First-principles data

compound & symmetry & system & experimental value & method & remark & result \\
\hline
HgBe$_{3}$S$_{3}$Se & R3m, rhombohedral & [11$\bar{2}$0] axis strained uniaxially by -2% & - & r2SCAN & - & minimum optical phonon frequency ω$_{min}$ at the Γ point (imaginary modes negative) 35.51 1/cm; orientationally averaged electronic relative permittivity ε$_{r}$,∞ 5.977; directionally averaged long-wavelength refractive index 2.445 \\
MgCdSe$_{2}$ & Pmc2$_{1}$, orthorhombic & - & - & PET-OMAD-S+D3(BJ) (machine-learned potential) & - & ΔE$_{f}$ -0.82 eV atom⁻¹ \\
ε-dititanium nitride & - & (110) plane strained biaxially by -3%, remaining dimensions unchanged & - & r2SCAN & without LO-TO splitting & highest Γ-point phonon frequency 728 1/cm \\
CdB$_{2}$PbO$_{6}$ & R$\bar{3}$, rhombohedral & - & - & M06-SX & - & calculated minimum vertical band gap 3.934 eV \\
InGaAlAs3 & Cm & - & - & r2SCAN & - & cell volume per atom 24.5 Å³ per atom \\
Ag$_{5}$BrI$_{4}$ & I4/mmm, tetragonal & - & - & AM05 & - & calculated minimum vertical band gap 2.111 eV \\
La$_{3}$CuGa$_{2}$ & P4/mmm, tetragonal & - & - & r2SCAN & - & cell parameter a 3.663 Å; unit-cell edge length c 11.63 Å; crystal density 6.595 g cm⁻³; average nearest-neighbour interatomic distance 3.216 Å; average distance from Cu to its 8 nearest neighbors 3.180 Å \\
cesium tetrachlorozincate & I4/mmm, tetragonal & - & - & BEEF-vdW & - & Voigt–Reuss–Hill shear modulus 6.27 GPa; Young's modulus (Voigt–Reuss–Hill average) 16.43 GPa; elastic stiffness coefficient c$_{11}$ 21.96 GPa; elastic stiffness coefficient c$_{12}$ 7.20 GPa; elastic stiffness coefficient c$_{13}$ 10.82 GPa \\
stannite-type ZnAg$_{2}$GeS$_{4}$ & - & - & - & PBEsol & - & m$_{e}$* 0.11 mₑ \\
SrZnSi & I4$_{1}$md, tetragonal & - & - & PBEsol & - & DOS near E$_{F}$ (about ±0.2 eV) 0.540 states/eV per atom; Voigt–Reuss–Hill shear modulus 36.34 GPa; Young's modulus (Voigt–Reuss–Hill average) 89.79 GPa; elastic stiffness coefficient c$_{11}$ 86.61 GPa; elastic stiffness coefficient c$_{12}$ 42.50 GPa; elastic stiffness coefficient c$_{13}$ 29.48 GPa \\
In2GaSe3 & C2/m & - & - & vdW-DF2 & - & ΔE$_{mix}$ vs. C2/m GaSe and C2/m InSe 5.458 meV per atom \\
SiGeN$_{2}$O & P2$_{1}$, monoclinic & - & - & BLYP & - & calculated band-gap energy 3.99 eV \\
K$_{3}$RbBeSb$_{2}$ & R3m, rhombohedral & - & - & r2SCAN0 & - & calculated band-gap energy 2.47 eV \\
MgLu$_{2}$HfO$_{6}$ & R3, rhombohedral & - & - & r2SCAN & - & static k value 14.3 \\
ScPtP & P$\bar{6}$m2, hexagonal & - & - & HSE06 & - & minimum optical phonon frequency ω$_{min}$ at the Γ point (imaginary modes negative) 66.29 1/cm \\
Ti$_{3}$GaB & Pm$\bar{3}$m, cubic & - & - & PBEsol & - & polycrystalline longitudinal sound velocity 7.397 km s⁻¹; transverse wave speed c$_{T}$ in a polycrystalline solid 4.507 km s⁻¹; Debye temperature from elastic constants 602.6 K \\
CrPdFe3Ni & R3m & - & - & PBEsol & doubtful: the cells may be in different spin or electronic states, so their differences needn't come from the stated change & highest phonon frequency at q = 0 for the cell used in the calculation 395.9 1/cm; ΔE$_{mix}$ vs. F$\bar{4}$3m CrPdNi$_{4}$ and F$\bar{4}$3m CrPdFe$_{4}$ 7.949 meV per atom \\
Bi$_{2}$P$_{2}$Te$_{4}$IBr$_{3}$ & Cm, monoclinic & - & - & LDA & - & cell volume per atom 30.4 Å³ per atom \\
Ca$_{2}$PF & Pmmn, orthorhombic & - & - & rVV10 & - & cell volume per atom 21.3 Å³ per atom \\
Cs$_{2}$ZnO$_{2}$ & Ibam, orthorhombic & - & - & SevenNet-0 (machine-learned potential) & - & bulk elastic modulus 22 GPa \\
CrB-type YGe & Cmcm, orthorhombic & -1.6% (001) biaxial strain & - & PBEsol & - & cell volume per atom 21.5 Å³ per atom \\
CaIrO3-type magnesium metagermanate & - & -1% (010) biaxial strain & unstrained MgGeO3 (Pbca): optical gap = 5.68 eV (polycrystal, 295 K, diffuse reflectance) & r2SCAN & - & calculated minimum vertical band gap 3.874 eV \\
HfPt$_{3}$S$_{8}$ & P$\bar{3}$m1, trigonal & - & - & HSE06+D3(BJ) & without LO-TO splitting & highest Γ-point phonon frequency 371 1/cm \\
CaMn$_{2}$As$_{2}$ & P$\bar{3}$m1, trigonal & +1% (0001) biaxial strain & - & PBEsol & not the ground state & cell volume per atom 18.3 Å³ per atom \\